Computed values

We ran SevenNet-l3i5 (machine-learned potential) on Mg5ZnSe6 (R3) and found that its min. optical phonon freq. at Γ (imag. as negative) is 57.00 1/cm.

When RhNiAl2 (P4/mmm) is calculated with PET-OMat-S (machine-learned potential), the min. optical phonon freq. at Γ (imag. as negative) is 146.6 1/cm.

We ran PET-OMAD-S (machine-learned potential) on rock-salt TiN (Fm-3m) (-0.5% uniaxial strain along [110]) and found that its min. optical phonon freq. at Γ (imag. as negative) is 533.8 1/cm.

When hexagonal close-packed palladium (strained +2.25% in shear between [1-100] and [0001]) is calculated with DFT (r2SCAN), the min. optical phonon freq. at Γ (imag. as negative) is 61.35 1/cm.

When w-boron nitride (under biaxial strain of -2.25% in the (0001) plane, other dimensions fixed) is calculated with GFN1-xTB (tight binding), the min. optical phonon freq. at Γ (imag. as negative) is 460.9 1/cm.

When willemite-II silicon nitride is calculated with DFT (PBEsol), the min. optical phonon freq. at Γ (imag. as negative) is 273.1 1/cm and the one-third of the trace of the high-frequency dielectric tensor is 4.732. When Si3N4 (P63/m) is measured, the electronic permittivity is 4.

We ran PET-OMat-S (machine-learned potential) on Ta2SiGe (Pmmm) and found that its min. optical phonon freq. at Γ (imag. as negative) is -98.33 1/cm.

We ran DFT (PBEsol) on a two-dimensional (2D) nanosheet of hafnium nitride iodide (+2% in-plane biaxial strain) and found that its min. optical phonon freq. at Γ (imag. as negative) is 61.97 1/cm.

We ran PET-OMAD-S (machine-learned potential) on In7PAs5Sb (R3m) and found that its min. optical phonon freq. at Γ (imag. as negative) is 23.10 1/cm.

When SnPbO2 (P4mm) (under biaxial strain of -4.5% in the (001) plane, other dimensions fixed) is calculated with PBE+D3(BJ), the min. optical phonon freq. at Γ (imag. as negative) is 105.3 1/cm.

We ran MACE-MPA-0 (machine-learned potential) on L12 CuNi3 (6 GPa) and found that its min. optical phonon freq. at Γ (imag. as negative) is 189.1 1/cm.

We ran EAM (force field) on PtCu3Al4 (P4/mmm) (remark: doubtful: it relaxed to a cell whose proportions differ from the given one's by over 8%) and found that its min. optical phonon freq. at Γ (imag. as negative) is 65.32 1/cm.

We ran DFT (PBE) on InGa4N5 (R3m) and found that its min. optical phonon freq. at Γ (imag. as negative) is 66.15 1/cm.

We ran DFT (LDA) on alpha-cristobalite-like carbon dioxide (P41212) and found that its min. optical phonon freq. at Γ (imag. as negative) is 174.2 1/cm.

We ran DFT (PBE) on ZrTaN2 (P-6m2) (-2.25% strain along the [11-20] axis, no transverse cell relaxation) and found that its min. optical phonon freq. at Γ (imag. as negative) is 138.9 1/cm.

We ran DFT (PBEsol) on GeTi3O8 (P312) (-3% [0001] uniaxial strain) and found that its min. optical phonon freq. at Γ (imag. as negative) is -57.75 1/cm.

When orthorhombic magnesium silicon nitride (+2.4% strain along the [010] axis, no transverse cell relaxation) is calculated with PET-OMat-S (machine-learned potential), the min. optical phonon freq. at Γ (imag. as negative) is 216.9 1/cm.

When BaAgBi (P63/mmc) (at 0.5 GPa) is calculated with DFT (r2SCAN), the min. optical phonon freq. at Γ (imag. as negative) is 37.38 1/cm.

We ran rigid-ion Morse (force field) on SnGeSiO6 (P2) and found that its min. optical phonon freq. at Γ (imag. as negative) is -38.87 1/cm.

We ran PET-OMat-S (machine-learned potential) on Cu5Cl3Br2 (Immm) and found that its min. optical phonon freq. at Γ (imag. as negative) is -73.20 1/cm.

We ran SevenNet-l3i5 (machine-learned potential) on Pb2ZrSnO6 (I4mm) and found that its min. optical phonon freq. at Γ (imag. as negative) is -86.09 1/cm.

When indium monotelluride (P63/mmc) is calculated with PBE+D3(BJ), the min. optical phonon freq. at Γ (imag. as negative) is 17.19 1/cm.

When a two-dimensional (2D) nanosheet of germanium diselenide is calculated with DFT (PBEsol), the min. optical phonon freq. at Γ (imag. as negative) is 99.51 1/cm.

We ran PBE+D3(BJ) on MgZnCl4 (C2/m) and found that its min. optical phonon freq. at Γ (imag. as negative) is 89.57 1/cm, its one-third of the trace of the high-frequency dielectric tensor is 3.214 and its direction-averaged n(0) is 1.793.